First-principles data

1. ordered W0.5Mo0.5O3 [R3m, rhombohedral], -0.5% biaxial strain in the (0001) plane: DFT-HSE06 lattice parameter a 5.362 Å, unit-cell parameter c 13.41 Å, crystal density 5.607 g/cm3, ⟨d_NN⟩ 1.762 Å, shortest bond length from Mo to its first coordination sphere 1.753 Å, longest Mo bond length in the first coordination shell 1.753 Å
2. Sr2MnO3 [C2/c, monoclinic], -2% biaxial strain in the (001) plane: DFT-r2SCAN (remark: not the ground state) lattice parameter a 5.534 Å, cell parameter along the b axis 10.87 Å, unit-cell parameter c 12.24 Å, crystal density 5.034 g/cm3, ⟨d_NN⟩ 2.144 Å, shortest bond length from Sr to its first coordination sphere 2.419 Å
3. Mg2Hg6S5Se3 [P3m1, trigonal], -2.4% biaxial strain in the (11-20) plane: DFT-r2SCAN lattice parameter a 4.181 Å, unit-cell parameter c 26.79 Å, crystal density 6.586 g/cm3, ⟨d_NN⟩ 2.533 Å, shortest bond length from Se to its first coordination sphere 2.543 Å, longest Se bond length in the first coordination shell 2.666 Å
4. LaNiO2 [P4/mmm, tetragonal], at 5 GPa: DFT-r2SCAN lattice parameter a 3.913 Å, unit-cell parameter c 3.330 Å, crystal density 7.476 g/cm3, ⟨d_NN⟩ 2.110 Å, shortest bond length from La to its first coordination sphere 2.569 Å, longest La bond length in the first coordination shell 2.569 Å; vs observed: LaNiO2 (infinite-layer tetragonal, P4/mmm) at ambient pressure: a = 3.958, c = 3.363 Å (300 K, powder XRD)
5. Sb4Te4Se3S [P1, triclinic], -3% uniaxial strain along [010]: DFT-PBEsol (remark: doubtful) lattice parameter a 7.225 Å, unit-cell parameter c 7.825 Å, shortest bond length from Se to its first coordination sphere 2.609 Å, longest Se bond length in the first coordination shell 2.902 Å
6. PdIn2Br4Cl2 [I4/mmm], -0.5% uniaxial strain along [001]: DFT-r2SCAN lattice parameter a 7.220 Å, unit-cell parameter c 9.869 Å, crystal density 4.691 g/cm3, ⟨d_NN⟩ 2.668 Å, shortest bond length from Cl to its first coordination sphere 2.327 Å, longest Cl bond length in the first coordination shell 2.327 Å
7. ZnWN2 [P63mc], at 20 GPa: DFT-r2SCAN lattice parameter a 2.854 Å, unit-cell parameter c 11.29 Å, crystal density 11.55 g/cm3, ⟨d_NN⟩ 1.947 Å, shortest bond length from W to its first coordination sphere 2.048 Å, longest W bond length in the first coordination shell 2.124 Å
8. HfNi4S4 [I-42m, tetragonal]: DFT-r2SCAN lattice parameter a 5.329 Å, unit-cell parameter c 10.41 Å, crystal density 6.081 g/cm3, ⟨d_NN⟩ 2.221 Å